Calculated properties

Q: What does SCAN give for Tl$_{3}$CuNb$_{2}$Se$_{12}$ [P2$_{1}$/c]?
A: The volume is 27 Å³/atom.
When Tl3CuNb2Se12 (P21/c) is measured, the volume is 26.09 Å³/atom (175 K, diffraction).

Q: What does r2SCAN0 give for Li2SO4·H2O [P21] (on the r2SCAN structure)?
A: The calculated band gap is 8.8 eV.

Q: What does AM05 give for rutile TiO2 [P42/mnm]?
A: The bulk modulus is 221 GPa.
Measurements on it find a bulk modulus of 222 GPa (rutile, isothermal, K' fixed at 4, high-pressure compression).

Task: estimate the MS2 result for MgNi$_{3}$C [Pm$\bar{3}$m].
Answer: spin moment of Ni 0.27 μB